| compound | system | lab value | functional | calculated maximum gap around the Fermi energy [eV] | calculated energy of the lowest unoccupied state relative to the highest occupied state [eV] |
|---|---|---|---|---|---|
| rhombohedral LaGaO₃ | neutral La(Ga), 30-atom simulation cell | undoped LaGaO3 (Pnma): band gap 4.4 eV | GGA-PBE | 3.771 | 3.771 |